TASK gives ZnB2SiO6 in R-3, no. 148 a me* of 0.71 m0.
DFT (r2SCAN) gives NaLiRaSnSe4 in I-4, no. 82 (+2.4% uniaxial strain along [001]) an E(ε) − E(0) of 1.481 meV/atom and a uniaxial stress (tension positive) of 0.651 GPa.
hybrid DFT (HSE06) predicts that ordered Ta0.375Nb0.625 in P4/mmm, no. 123 has a formation enthalpy of 0.0 eV per atom.
DFT (r2SCAN) gives disilicon dinitride oxide (Si2N2O) in Cmc2_1, no. 36 (+1.6% biaxial strain in the (100) plane) an E(ε) − E(0) of 5.724 meV/atom and an average in-plane normal stress (+ tensile, − compressive) of 4.825 GPa.
vdW-DF2 predicts that the W-Mo compound WMo2 in Fmmm, no. 69 (remark: without LO-TO splitting) has a highest optical phonon frequency at Γ of 219 cm⁻¹.
Measurements on CaAl4O7 (C2/c) find a static permittivity of 8.45 (powder, microwave dielectric measurement). DFT-PBEsol predicts that CaAl4O7 in C2/c has a static dielectric constant ε0 of 14.
PET-OMAD-S (machine-learned potential) gives Hg2Zn3SSe4 in R3m (+2.4% biaxial strain in the (11-20) plane) an average volume per atom of 25 Å3/atom.
HSE12 gives Ta2NbV3Mn6 in Cmmm a computed band-gap energy of 0.0 eV.